DFT results

N12 gives HfS₃ (P2₁/m, monoclinic) (+1% uniaxial strain parallel to [010]) a calculated energy band gap of 1.21 eV. In the lab, unstrained HfS3 (monoclinic P2_1/m, P21/m) shows a band gap of 2.45 eV (single crystal, UV-VIS absorption).
HSE06+D3(BJ) predicts that C₈H₆Se₂ (P2₁/c, monoclinic) has a calculated direct gap Eg,dir of 3.288 eV.
DFT (PBEsol) predicts that Co₂PtNi (Amm2, orthorhombic) (under biaxial strain of -4.5% in the (100) plane) has a total magnetic moment per atom of 1.14 μB per atom.
r2SCAN meta-GGA gives Fe₈InGaAl₆ (Fmmm, orthorhombic) (FM) a calculated energy band gap of 0.00 eV.
SCAN predicts that VPt₄Ge₃ (I4/mmm, tetragonal) has a total magnetic moment per atom of 0.26 μB per atom.
HISS predicts that 1T-TiTe2 (P-3m1) (-0.5% uniaxial strain along [11-20]) has a calculated energy band gap of 0.00 eV. In experiments on unstrained TiTe2 (P-3m1), the band gap is 0 eV (metallic, no gap).
r2SCAN meta-GGA predicts that MgMn₂C (R3m, rhombohedral) has a compression modulus of 108 GPa.
WC predicts that MgMnBr6 (P312) has a conduction-band effective mass of 1.26 m_0.
r2SCAN meta-GGA gives Lu₄SnSiS₂ (I4̄m2, tetragonal) a density of states within about 0.2 eV of the Fermi energy of 0.163 states/eV per atom, a G_VRH of 52.68 GPa, a modulus of elasticity (Hill average) of 128.4 GPa, a single-crystal elastic constant C11 of 189.7 GPa, a single-crystal elastic constant C12 of 22.23 GPa and a single-crystal elastic constant C13 of 20.46 GPa.
HSE06 hybrid DFT gives Mg₃S₂Te (P3̄m1, trigonal) (-2% uniaxial strain parallel to [112̄0]) an a-axis length of 3.843 Å, a c of 18.96 Å, a density ρ of 3.672 g/cm3, an avg. NN distance rNN of 2.683 Å, a shortest Mg–neighbor distance in the first coordination shell of 2.629 Å and a d_max from Mg to its first coordination shell of 2.868 Å.
GW (G₀W₀@r2SCAN) predicts that CsSr₂BiO₅ (Immm, orthorhombic) (in the RbSr₂BiO₅ lattice) has a calculated direct gap Eg,dir of 3.344 eV.
evGW@r2SCAN gives CsMnSb (P4/nmm) a calculated direct gap Eg,dir of 1.118 eV.
rev-vdW-DF2 gives GeAsSe (Pnna) a cell volume per atom of 25.9 Å^3/atom. As measured, it has a volume of 24.94 Å³/atom (diffraction).
HSE06 hybrid DFT gives Cu₃Si (Fm3̄m, cubic) a calculated energy band gap of 0.00 eV.
RS-DDH gives TeSe₂ (C2, monoclinic) a calculated energy band gap of 0.97 eV.
HSE06+BSE predicts that CsH3Cd2S2O10 (C2/m) (on the lattice of CsH3Cu2S2O10) has an EB of the lowest-lying direct exciton of 0.969 eV and a refractive index at λ = 589 nm from the Bethe–Salpeter equation of 1.740.